GaPd2 (Pnma, orthorhombic) by r2SCAN0 -> heat of formation -0.81 eV atom⁻¹ [experiment: formation enthalpy = -193 kJ/mol (give or take 0.021, by high-temperature direct synthesis calorimetry)]